Simulation summary

Ca2Pb (Fm-3m) | DFT (PBE) | V/N: 38 Å3/atom
Pb3SSe2SnTe (Pmm2, #25) | DFT (PBEsol) | ρ: 7.718 g cm⁻³ | average distance from each atom to its closest neighbor: 2.991 Å
monocalcium silicate (CaSiO3) (Pm-3m, #221), cell parameters taken from PbSiO3 | MACE-MPA-0 (machine-learned potential) | K0: 102 GPa [experiment: CaSiO3 (perovskite, Pm-3m): bulk modulus = 246 GPa (298 K, extrapolated to zero pressure (unquenchable phase), K0' fixed at 4, XRD compression)]
C5Nb4Ta (R-3m, #166) | r2SCAN meta-GGA | mean density of states in a window of roughly ±0.2 eV centred on EF: 0.371 states/eV per atom
HfS8Ti2Zr (Pmm2, #25) | DFT (PBEsol) | ΔEf: -1.4 eV atom⁻¹
Al2CuNi (P4/mmm, #123), (001) in-plane biaxial strain of +3.6% | DFT (PBEsol) | unit-cell parameter a: 2.997 Å | c-axis lattice parameter: 5.578 Å | ρ: 5.841 g cm⁻³ | average distance from each atom to its closest neighbor: 2.522 Å | minimum first-shell distance around Cu: 2.566 Å | maximum first-shell Cu–neighbour separation r_max: 2.566 Å
SnSi5C6 (P3m1) | r2SCAN meta-GGA | V/N: 11 Å3/atom
La2O9Sc2Y2 (P3m1, #156) | DFT (PBE) (remark: doubtful: the cell is unstable against strain in DFT) | elastic stiffness c11: 187.2 GPa | elastic stiffness c12: 155.7 GPa | elastic stiffness c13: 91.62 GPa | elastic stiffness c33: 153.1 GPa | elastic stiffness c44: 60.57 GPa
dimagnesium silicide (Mg2Si) (Fm-3m, #225) | PBE+D3(BJ) | V/N: 21 Å3/atom [experiment: volume = 21.34 Å³/atom (diffraction)]
AlGaO3 (Cm, #8), uniaxial [100] strain of +4.5%, laterally clamped | GLLB-SC | CBM effective mass: 0.36 m0
cubic double perovskite strontium nickel molybdate | DFT-LDA | calculated band-gap energy: 0.3 eV [experiment: Sr2NiMoO6 (I4/m): band gap = 2.1 eV (nanostructure, optical absorption)]
CdMnS2 (P3m1, #156) | PET-OMat-S (machine-learned potential) (remark: not the ground state) | V/N: 24 Å3/atom
Pd3Fe (C2/m), on the lattice of Ni3Fe | DFT (PBEsol) | average distance from each atom to its closest neighbor: 2.432 Å | Pd-site bond length averaged over the 12 nearest neighbours: 2.468 Å
rock-salt scandium(III) nitride, (001) in-plane biaxial strain of +2% | DFT (PBE) | energy relative to the unstrained structure: 11.16 meV atom⁻¹ | mean in-plane stress σ∥ (positive = tensile): 7.623 GPa
N2NbTa (Imm2, #44) | optB88-vdW | V/N: 11 Å3/atom
perovskite barium metastannate | DFT (PBE) | V/N: 15 Å3/atom [experiment: volume = 13.87 Å³/atom (diffraction)]
Ga3InSb4 (R3m, #160) | DFT (PBE) (remark: without LO-TO splitting) | top zone-centre optical mode: 203 cm^-1
Au2FeNi (P4/mmm, #123) | r2SCAN meta-GGA (remark: not the ground state; doubtful: it includes the strain energy of another functional's geometry) | ΔEf: 0.1 eV atom⁻¹
S5Se3Zn8 (P3m1, #156), uniaxial [1-100] strain of +2%, laterally clamped | DFT-LDA | calculated band-gap energy: 1.1 eV
2H-tungsten(IV) selenide, (0001) in-plane biaxial strain of -0.75% | HSE06@PBE | calculated band-gap energy: 1.3 eV [experiment: WSe2 (P63/mmc): band gap = 1.2 eV (n-type)]
PtNi6CuAl8 (Pmmm), -1.5% uniaxial strain along [001] | r2SCAN meta-GGA | mean density of states in a window of roughly ±0.4 eV centred on EF: 0.332 states/eV per atom
Se4SnZr (I-4, #82), (001) in-plane biaxial strain of +1% | HSE06@PBE | calculated lowest direct bandgap: 2.115 eV
Cs2NaYCl6 (Fm-3m), at 0.5 GPa | DFT-LDA | CBM effective mass: 1.42 m0
HfO8Zr3 (I-42m, #121), at a pressure of 12 GPa | r2SCAN meta-GGA | directionally averaged hole effective mass (harmonic mean): 1.126 m0